DFT results

Crystal  Space group  Case  Theory  Remark  Result  expt.
La5As4Sb  Immm  Ge substituting for As (site 1 of 2), 1 in 12  optB88-vdW  -  N(E) within ~0.4 eV of EF 0.332 states/eV per atom  -
HgSbTeI  Cm  (010) surface, 10.6 Å film  TASK  -  electron affinity (EA) 3.61 eV  -
Mg6YAg4  P-6m2  Ca substituting for Mg (4-fold site), 1 in 18  r2SCAN  -  substitution energy E_sub 0.23 eV  -
Ca3HfZr2N6  C2/m  Ge substituting for N (next to 3 Ca, 2 Hf and 1 Zr), 1 in 18  PET-OMat-S (machine-learned potential)  -  substitution energy E_sub 5.84 eV  -
rhombohedral Mg₂NiCu₃  R3̄m, No. 166  neutral missing magnesium atom, 24-atom cell, from the pure elements  vdW-DF-cx  doubtful: it includes the strain energy of another functional's geometry  formation energy 2.20 eV  -
TaMn4Al3  P4/mmm  (110) surface, 10.6 Å film  SOGGA  -  N(E) within ~0.2 eV of EF 0.879 states/eV per atom; spin polarization near EF -45.08 %; highest spin magnetic moment among all atomic sites 3.111 μ_B  -
tetragonal GeSi₄  I4₁/amd, No. 141  -  r2SCAN  -  V/N 20.6 Å^3/atom  -
orthorhombic PbTe₂(0 0 1)  Pnnm, No. 58  9.5 Å film  rev-vdW-DF2  -  electron affinity (EA) 4.03 eV  -
Ti₃RuZn₂  -  thin film exposing the (101) face, about 9 Å thick ({310} on the underlying cubic axes), with Zr for the outermost Ti  r2SCAN  -  N(E) within ~0.2 eV of EF 0.528 states/eV per atom; spin polarization near EF -26.34 %  -
rhombohedral Rh₄P₄Se₃S  R3, No. 146  -  HSE03  -  theoretical VBM–CBM gap 1.78 eV  -
tetragonal MgSc₂Pt₂(1 0 0)  P4/mbm, No. 127  3.7 Å film  PBEsol  -  γ_surf 1.59 J/m²  -
NaMg2AlS4  I-42m  (100) surface, 15.0 Å film  r2SCAN  -  electron affinity (EA) 3.53 eV  -
orthorhombic Ba₂CuO₃  Immm, No. 71  ruthenium dopant on a copper site, 1 in 5  r2SCAN+D3(BJ)-ATM  -  N(E) within ~0.4 eV of EF 0.106 states/eV per atom; spin polarization near EF -1.09 %; net spin magnetic moment per cell 4 μ_B; highest spin magnetic moment among all atomic sites 1.782 μ_B  -
orthorhombic Sr₂Ni₄Mg₃Zn₃  Cmmm, No. 65  -  PET-OMat-S (machine-learned potential)  -  V/N 18.6 Å^3/atom  -
2H-NbS₂  -  germanium dopant on a niobium site, 1 in 8  mBEEF  doubtful: it includes the strain energy of another functional's geometry  substitution energy E_sub 4.30 eV  -
orthorhombic Ca₂Pd₂Cu  Immm, No. 71  neutral palladium-on-copper antisite, 30-atom cell  PBEsol  -  N(E) within ~0.4 eV of EF 0.376 states/eV per atom  -
trigonal Rb₂NaIrBr₆(101̄0)  P3̄m1, No. 164  6.4 Å film  r2SCAN+SOC  -  γ_surf 0.11 J/m²  -
PbCdSn2SeS3  Cm  -  PET-MAD-S 1.6 (machine-learned potential)  -  V/N 25.0 Å^3/atom  -
MgScNi  P4/mmm  -  r2SCAN-L  -  N(E) within ~0.4 eV of EF 0.648 states/eV per atom  -
alpha-UO₃  P3̄m1, No. 164  chlorine dopant on an oxygen site (2-fold site), 1 in 27  HSE06  doubtful: the cells may differ in a second way, such as a distortion that only some of them made, so their differences needn't come from the stated change  theoretical widest gap in the density of states around EF 1.561 eV; theoretical highest occupied to lowest unoccupied eigenvalue gap 1.561 eV  UO3 (P-3m1): band gap 2.26 eV (film, UV-vis spectroscopy)
trigonal PtCu₂(112̄0)  P3̄m1, No. 164  6.7 Å film  EV93  -  work function Φ 3.98 eV  -
monoclinic Sc₃Te₄  C2/m, No. 12  -  r2SCAN  -  N(E) within ~0.2 eV of EF 0.499 states/eV per atom  -
cubic RbKNaCuF₆  F4̄3m, No. 216  -  vdW-DF2  -  average electron effective mass 1.93 m0  -
orthorhombic TaCo₂B₄(0 0 1)  Immm, No. 71  18.5 Å film  PBEsol  -  theoretical VBM–CBM gap 0.00 eV  -
tetragonal Ba₅Ag  P4/mmm, No. 123  platinum dopant on a silver site, 1 in 4  PBEsol  -  substitution energy E_sub -0.92 eV  -
tetragonal Ag₉Cu(1 1 0)  P4/m, No. 83  9.0 Å film  PBEsol  -  N(E) within ~0.2 eV of EF 0.296 states/eV per atom  -
orthorhombic Cs₂ZnSi  Cmcm, No. 63  -  PET-MAD-S 1.6 (machine-learned potential)  without LO-TO splitting  top zone-centre optical mode 352 cm⁻¹  -
monoclinic Cd₄MgS₃Se₂  Cm, No. 8  -  SevenNet-0 (machine-learned potential)  -  K0 47 GPa  -
α-PbO2-type GeO₂  -  beryllium dopant on a germanium site, 1 in 16  RS-DDH  -  theoretical widest gap in the density of states around EF 2.043 eV; net spin magnetic moment per cell 2 μ_B; highest spin magnetic moment among all atomic sites 0.477 μ_B  undoped GeO2 (rutile, P42/mnm): band gap 4.68 eV (10 K, optical absorption)
cubic CoFe(1 1 0)  Pm3̄m, No. 221  5.9 Å film  PBEsol  -  work function Φ 4.99 eV  -
tetragonal SnGeO₄  I4₁md, No. 109  antimony dopant on a germanium site, 25% Sb  HSE06  -  theoretical widest gap in the density of states around EF 2.050 eV; theoretical highest occupied to lowest unoccupied eigenvalue gap 0.000 eV  -
orthorhombic BaAg₂HfSe₄(0 0 1)  I222, No. 23  8.5 Å film  rMS-RPBEl  -  ionization potential (IP) 5.26 eV  -